## orthorhombic V₂Pd₃Au₃ (No. 69)
r2SCAN+rVV10 results
net spin moment: 0.66 Bohr magnetons per atom

## monoclinic Sr₃MoO₆ (No. 14), -1% biaxial strain in the (100) plane
r²SCAN results
me*: 1.07 mₑ

## MnCoPd2Ni2 (P2/m)
HSE06 results
remark: doubtful
volume: 13.6 Å³/atom

## tetragonal Ni₅Ir (No. 123)
MACE-MPA-0 (machine-learned potential) results
single-crystal elastic constant C44: 147.3 GPa
Poisson's ratio (Voigt–Reuss–Hill average): 0.304
polycrystalline longitudinal sound velocity: 5.729 km s⁻¹
isotropic aggregate VS: 3.038 km s⁻¹
Debye temperature from elastic constants: 446.1 K

## orthorhombic Ga₄Al₃P₂As₅ (No. 44), at 1 GPa
HSE06 results
volume: 21.8 Å³/atom

## monoclinic La₄SbP₂Se (No. 10)
LDA results
volume: 28.1 Å³/atom

## hexagonal Hf₄ScGaN₂ (No. 187), +2% uniaxial strain along [1-100]
PET-MAD-S 1.6 (machine-learned potential) results
volume: 16.9 Å³/atom

## monoclinic VIrSe₄ (No. 12)
rev-vdW-DF2 results
volume: 20.2 Å³/atom

## 15R-SiC (R3m), +1.5% shear strain between [11-20] and [1-100]
PBEsol results
calculated direct band gap: 3.107 eV
experimental value: unstrained SiC (3C, F-43m): smallest direct gap = 5.8 eV (X5v-X1c critical point transition, assigned with band calculation, reflectivity)

## orthorhombic Li₈SnPbO₈ (No. 38)
rMGGAC results
me*: 0.60 mₑ

## A7 P, +0.5% uniaxial strain along [1-100]
HSE06+D3(BJ) results
calculated E_gap: 0.00 eV
experimental value: unstrained P (black phosphorus (orthorhombic), Cmce): band gap = 0.33 eV (4.4 K, scanning tunneling spectroscopy)

## tetragonal CaSO₄ (No. 88), on the lattice of CaSeO4
PBEsol results
calculated E_gap: 5.48 eV

## Ba2ScBiO6 (Fm-3m)
r²SCAN results
calculated direct band gap: 2.349 eV

## orthorhombic Ta₃W₂Mo (No. 65), +1% biaxial strain in the (100) plane
r²SCAN results
volume: 16.9 Å³/atom

## cubic Co₈Mn₃AlGa₄ (No. 221)
PBEsol results
density of states N(E) averaged over approximately EF ± 0.4 eV: 0.702 states/eV per atom
spin polarization ratio near the Fermi energy: 54.09 %
largest on-site spin moment: 2.683 μB

## monoclinic Cu₄LiAl (No. 12), +2% uniaxial strain along [001]
r²SCAN results
density of states N(E) averaged over approximately EF ± 0.2 eV: 0.284 states/eV per atom
strain energy per atom: 1.318 meV atom⁻¹
uniaxial stress (+ tensile, − compressive): 0.830 GPa